With DFT (PBEsol), we obtain for LaSb5O12 (space group R-3m) a unit cell dimension a of 7.320 Å, a unit-cell parameter c of 16.50 Å, a mass per unit volume of 6.115 g/cm3 and a ⟨dNN⟩ of 2.030 Å. Experiment gives it a = 7.271, c = 16.467 Å (293 K, diffraction).
Calculations on TiNb2Ta2C5 (space group Cm) (-1.2% (010) biaxial strain) with DFT (PBE) yield a unit cell dimension a of 10.33 Å, a unit-cell parameter b of 3.172 Å, a unit-cell parameter c of 7.626 Å, a mass per unit volume of 10.02 g/cm3, a ⟨dNN⟩ of 2.180 Å and a shortest bond length from Nb to its first coordination sphere of 2.176 Å.
With DFT (PBEsol), we obtain for ordered Na2S0.5Se0.5 (space group P4/mmm) a unit cell dimension a of 4.685 Å, a unit-cell parameter c of 6.638 Å, a mass per unit volume of 2.314 g/cm3, a ⟨dNN⟩ of 2.852 Å, a shortest bond length from Na to its first coordination sphere of 2.843 Å and a maximum distance from Na to its first-shell neighbors of 3.415 Å.
Calculations on Mn2PdZn (space group P4/mmm) (-0.5% biaxial strain in the (001) plane) with DFT (PBE) yield a unit cell dimension a of 3.148 Å, a unit-cell parameter c of 5.879 Å, a mass per unit volume of 8.027 g/cm3, a ⟨dNN⟩ of 2.661 Å, a shortest bond length from Mn to its first coordination sphere of 2.655 Å and a maximum distance from Mn to its first-shell neighbors of 3.148 Å.
Calculations on chalcopyrite MgSiN2 (space group I-42d) with DFT (PBEsol) yield a unit cell dimension a of 4.609 Å, a unit-cell parameter c of 7.993 Å, a mass per unit volume of 3.146 g/cm3 and a ⟨dNN⟩ of 1.840 Å. In the lab, MgSiN2 (Pna21) shows a density of 3140 kg/m³ (ceramic, 300 K).
Calculations on CdCrAlO4 (space group Imma) with PBE+U yield a unit cell dimension a of 5.988 Å, a unit-cell parameter b of 6.193 Å and a unit-cell parameter c of 8.618 Å.
Calculations on GaAl3O6 (space group R3) (+4.5% uniaxial strain along [0001]) with DFT (PBEsol) yield a unit cell dimension a of 4.793 Å, a unit-cell parameter c of 13.71 Å, a mass per unit volume of 4.504 g/cm3, a ⟨dNN⟩ of 1.885 Å, a shortest bond length from O to its first coordination sphere of 1.879 Å and a maximum distance from O to its first-shell neighbors of 2.116 Å.
With DFT (PBEsol), we obtain for NiAs-type PdTe a unit cell dimension a of 4.159 Å, a unit-cell parameter c of 5.612 Å, a mass per unit volume of 9.244 g/cm3 and a ⟨dNN⟩ of 2.781 Å. Experimentally, it has a = 4.152, c = 5.671 Å (NiAs-type hexagonal, powder X-ray diffraction) and a density of 9.18 g/cm³ (kotulskite, nickeline type).
With PBE+D3(BJ), we obtain for Bi2MnTe4 (space group R-3m) a unit cell dimension a of 4.280 Å, a unit-cell parameter c of 40.34 Å, a mass per unit volume of 7.655 g/cm3, a ⟨dNN⟩ of 2.975 Å, a shortest bond length from Te to its first coordination sphere of 2.887 Å and a maximum distance from Te to its first-shell neighbors of 3.040 Å. Experimentally, it has a = 4.309, c = 40.679 Å (10 K, neutron powder diffraction).
With r2SCAN meta-GGA, we obtain for Ta2W3N5 (space group Cm) a unit cell dimension a of 12.58 Å, a unit-cell parameter b of 2.895 Å, a unit-cell parameter c of 5.787 Å, a mass per unit volume of 15.60 g/cm3, a ⟨dNN⟩ of 2.193 Å and a β (conventional cell) of 96.47 deg.
Calculations on ordered TaAs0.5P0.5 (space group Imm2) with DFT (PBE) yield a unit cell dimension a of 3.381 Å, a unit-cell parameter b of 3.421 Å, a unit-cell parameter c of 11.60 Å, a mass per unit volume of 11.58 g/cm3, a ⟨dNN⟩ of 2.561 Å and a shortest bond length from Ta to its first coordination sphere of 2.532 Å.
With DFT (PBEsol), we obtain for ordered In0.25Ga0.75P0.75As0.25 (space group P3m1) a unit cell dimension a of 3.948 Å, a unit-cell parameter c of 13.05 Å, a mass per unit volume of 4.637 g/cm3 and a ⟨dNN⟩ of 2.393 Å.